With PBEsol, we obtain for F4 Hg1 Sr1 (P4/mmm) (remark: doubtful: the cell and its end members may not have kept one structure) a ΔE_mix vs. Fm-3m SrF2 and Fm-3m HgF2 of 9.085 meV/atom. Calculations on Al1 Ga5 P6 (P31m) with r2SCAN-L (remark: doubtful: it includes the strain energy of another functional's geometry) yield a ΔH_f of -0.53 eV/atom. With BEEF-vdW, we obtain for La1 Mg1 Y1 (I4mm) a volume per atom of 31.5 Å^3/atom. With mBEEF, we obtain for Pt2 S3 Se3 Ta1 (Cm) an average DOS within approximately ±0.4 eV of the Fermi level of 0.415 states/eV per atom. Calculations on Ba1 Cu2 Ni1 (R-3m) with PBEsol yield a ΔH_f of 0.01 eV/atom. Calculations on seifertite (SiO2) (Pbcn) with LDA+U yield a volume per atom of 7.6 Å^3/atom. In experiments on SiO2 (P3121), the volume is 12.58 Å³/atom (diffraction). With PBEsol, we obtain for Hf3TaC (Pm-3m) a ΔH_f of -0.22 eV/atom. Calculations on Ca3SnS4 (P4/mmm) (at 6 GPa) with PET-MAD-S 1.6 (machine-learned potential) yield a volume per atom of 21.7 Å^3/atom. Calculations on ordered chalcopyrite ZnSnP2 (-1.5% uniaxial strain along [110]) with HISS+SOC yield a calculated minimum vertical band gap of 2.012 eV. In experiments on ZnSnP2 (chalcopyrite, I-42d), the band gap is 1.45 eV (300 K, direct, undoped). Calculations on Cu1 Hf1 Sc1 (P4/nmm) with MACE-MPA-0 (machine-learned potential) (remark: without LO-TO splitting) yield a highest Γ-point phonon frequency of 149 cm^-1. Calculations on S6 Si2 Ti1 (P-31m) with HSE06 yield a lowest Γ-point phonon frequency excluding acoustic modes (imaginary reported as negative) of 136.6 cm^-1. Calculations on Al1 Cd1 In1 O4 (Imma) with PBEsol yield a volume per atom of 12.1 Å^3/atom.